Task: estimate the AM05 result for tetragonal LaCoGe₃ (I4mm).
Answer: spin moment of Co 0.00 μB

Q: What does revPBE+D3 give for chalcopyrite MnGeP₂ (remark: D3 may have made this false; in its own antiferromagnetic order)?
A: The net moment is 0.00 μB per atom.

Q: What does PBE give for sulvanite-type Cu₃NbSe₄?
A: The lattice constant a is 5.726 Å.
When Cu3NbSe4 (P-43m) is measured, a = 5.655 Å (powder XRD).

Task: estimate the LAK result for tetragonal TiAu₂ (I4/mmm).
Answer: volume 17.8 Å³ per atom
Experimentally, TiAu2 (I4/mmm) has a volume of 16.74 Å³/atom (diffraction).

Task: estimate the SCAN result for gamma-CsPbI3 (Pnma).
Answer: lattice constant a 9.047 Å, lattice constant b 12.532 Å and lattice constant c 8.498 Å
When CsPbI3 (Pnma) is measured, a = 8.864, b = 12.484, c = 8.578 Å (295 K, diffraction, on the paper's own axes).

Task: estimate the LDA result for orthorhombic EuCdGeS₄ (Ama2).
Answer: volume 21.9 Å³ per atom

Q: What does r²SCAN0 give for monazite-type SrSeO₄?
A: The energy of formation is -1.86 eV per atom.
In the lab, it shows a formation enthalpy of -1143 kJ/mol (298 K).

Q: What does OFR2 give for fluorite CdF₂ (Fm3̄m)?
A: The volume is 12.9 Å³ per atom.
When it is measured, the volume is 13.03 Å³/atom (diffraction).